Computed values

Compound & Space group & Case & measured & Method & Remark & Magnetic moment [Bohr magnetons per atom] \\
\hline
Co2Cu5Ni5 & C2/m & - & - & r2SCAN & - & 0.54 \\
CsRb$_2$Co$_3$F$_9$ & C2 & - & - & PBE+U & - & 0.60 \\
CoK$_5$SeO$_2$ & P4/mmm & - & - & MS-PBEl & - & 0.22 \\
Hf$_3$Mn$_4$Al & R-3m & - & - & PBEsol+SOC & - & 0.61 \\
U$_2$Co$_3$Si & P6$_3$/mmc & ε$_{biax}$ = +3.6% in the (0001) plane, all other strains zero & - & BEEF-vdW & - & 0.38 \\
TiAl3-type VPt$_3$ & - & ferromagnetic & VPt3 (I4/mmm): saturation moment per atom = 0.025 μB (4.2 K, high-field magnetization to 150 kOe) & PBEsol+SOC & - & 0.11 \\
CeHI2 & P63/mmc & - & - & rev-vdW-DF2+SOC & - & 0.24 \\
MnIr$_3$Al$_2$ & P-3m1 & 10 GPa & - & PBEsol+SOC & - & 0.66 \\
ZrVS2Se2 & P-3m1 & +2% biaxial strain in the (0001) plane & - & LDA & - & 0.17 \\
Co4PdSi5 & P4/m & - & - & HSE06 & - & 0.30 \\
Fe5Ga & P4/mmm & - & - & PBEsol & - & 1.70 \\
inverse Heusler Mn2CoGe & F-43m & - & saturation moment per atom = 0.7475 μB (polycrystal, 5 K, SQUID) & r2SCAN & doubtful: the run may have ended in a false, metastable or unconverged electronic or spin state & 2.23 \\